DFT results

[DFT (LDA)] SnGeSe4 (space group P2/m, No. 10): cell volume per atom = 23.0 Å³ per atom
[PET-MAD-S 1.6 (machine-learned potential)] PbSiC2 (space group I-42d, No. 122), in the unit cell of SnSiC2: c44 = 152.6 GPa, Poisson's ratio (Voigt–Reuss–Hill average) = 0.285, polycrystalline P-wave velocity = 6.548 km/s, shear sound speed (polycrystalline) = 3.589 km/s, Debye temperature from elastic constants = 507.2 K
[SevenNet-l3i5 (machine-learned potential)] GaSb (gallium antimonide): bulk elastic modulus = 25 GPa [lab value: bulk modulus = 56 GPa (zincblende)]
[DFT (PBEsol)] In3PAs2 (space group Imm2, No. 44): minimum optical phonon frequency ω_min at the Γ point (imaginary modes negative) = 51.46 cm⁻¹
[PBE+D3] Sn3SSe5 (space group R3, No. 146), +1.5% (0001) biaxial strain (remark: doubtful): average electron effective mass = 0.08 m_e
[DFT (PBE)] CrNiC2O6 (space group R-3, No. 148): total magnetic moment per atom = 0.20 μB per atom
[rigid-ion Morse (force field)] BaSrTi2O6 (BST50) (space group Pm, No. 6), uniaxially strained by -1.5% along [100] (remark: doubtful): cell volume per atom = 12.4 Å³ per atom
[rigid-ion Morse (force field)] Mg3Zn5O8 (space group Pm), +2.25% shear strain between [001] and [010]: strain energy = 0.691 meV/atom, shear stress = 0.840 GPa
[DFT (r2SCAN)] MgZnO2 (space group R-3m, No. 166), uniaxially strained by -0.75% along [0001]: cell volume per atom = 9.5 Å³ per atom
[DFT (PBEsol)] PbSi2CGe2 (space group P3m1): ρ_calc = 5.751 g/cm3, average distance from each atom to its closest neighbor = 2.204 Å, a-axis lattice constant = 3.853 Å, unit cell dimension c = 9.446 Å, avg. NN distance at the Pb site (3 neighbors) = 2.356 Å
[DFT (r2SCAN)] Hf3SiO8 (space group Pmmm, No. 47) (remark: doubtful: it includes the strain energy of another functional's geometry): formation energy per atom = -3.23 eV per atom
[PET-OMat-S (machine-learned potential)] Ni (nickel): cell volume per atom = 10.8 Å³ per atom [lab value: volume = 10.94 Å³/atom (293 K, diffraction)]
[vdW-DF-C09] LuLaTe6 (space group Amm2, No. 38), uniaxially strained by +2.4% along [100]: DOS near EF (about ±0.2 eV) = 0.265 states/eV per atom
[DFT (LDA)] TaSTe (space group P-6m2, No. 187): cell volume per atom = 21.1 Å³ per atom
[DFT (r2SCAN)] LaYO3 (lanthanum yttrium oxide) (space group P3m1, No. 156): average electron effective mass = 1.02 m_e
[optB88-vdW] Hg5Se4Te (space group I-4m2, No. 119), uniaxial strain ∥ [100]: +1.5%, transverse dimensions constant: calculated band gap = 0.00 eV
[DFT (PBEsol)] InGaAlSb3 (space group P3m1), -3.6% biaxial strain in the (0001) plane: a-axis lattice constant = 4.261 Å, unit cell dimension c = 11.07 Å, ρ_calc = 5.500 g/cm3, average distance from each atom to its closest neighbor = 2.645 Å, shortest Ga–neighbor distance in the first coordination shell = 2.624 Å, longest center-to-vertex distance in the Ga coordination polyhedron = 2.644 Å
[GFN1-xTB (tight binding)] Ga2AlAs3 (space group Imm2, No. 44), +1% (001) biaxial strain: strain energy = 1.153 meV/atom, average in-plane stress (σxx + σyy)/2 (tensile > 0) = 0.789 GPa
[DFT (r2SCAN)] Cu3Si (tricopper silicide) (space group Fm-3m, No. 225): DOS near EF (about ±0.2 eV) = 0.211 states/eV per atom, average Fermi velocity = 11.50 10⁵ m/s
[DFT (PBE)] B3N2P (space group Imm2, No. 44), uniaxial strain ∥ [100]: +1.6%, transverse dimensions constant: average electron effective mass = 0.33 m_e
[DFT (LDA)] SnGeO4 (space group Cmmm, No. 65), uniaxially strained by +2.4% along [010]: calculated min. direct gap = 0.822 eV
[DFT (PBEsol)] ABW-type CsAlSiO4, shear strain of +3.6% between the [010] and [001] directions: average distance from each atom to its closest neighbor = 1.853 Å, shortest Al–neighbor distance in the first coordination shell = 1.741 Å, longest center-to-vertex distance in the Al coordination polyhedron = 1.776 Å
[DFT (PBEsol)] AlBN2 (space group P3m1, No. 156), +3% (0001) biaxial strain: strain perpendicular to the (0001) plane = -1.118 %
[PW91] MgFe3Se4 (space group P-4m2, No. 115), antiferromagnetic order between adjacent (110) planes: DOS near EF (about ±0.4 eV) = 0.613 states/eV per atom, largest local magnetic moment (spin contribution) = 2.783 Bohr magnetons